Calculated properties

compound; symmetry; system; method; result; measured
Sc₂O; P4₂/mnm; -; r2SCAN; "shear modulus 73 GPa; Young's modulus 183 GPa"; -
NaHf2V2Ge2O; P4/nmm; (001) surface; r2SCAN; work function 1.6 eV; -
RhPdP; Pnma; (210) surface plane; r2SCAN; work function 5.0 eV; -
CuAl2O4; Fd-3m; -; r2SCAN; "density 4.57 g/cm³; energy above competing phases 73 meV/atom; cohesive energy 5.72 eV/atom"; density 4.625 g/cm³ (spinel, X-ray density)
FeCo₂Si₃; P2₁2₁2₁; (201) surface plane; r2SCAN; work function 4.8 eV; -
PtGe3O8; P-421m; (201) surface; r2SCAN; surface energy 1.5 J/m²; -
pyrite-type RhTe₂; -; -; HSE06; calculated band gap 0.0 eV; band gap 0 eV (a metal, no gap)
Ag₄Bi₇As₈; P2₁/m; -; r²SCAN+rVV10; "density 8.63 g/cm³; cohesive energy 2.88 eV/atom; states at Fermi level 0.124 per eV per atom"; -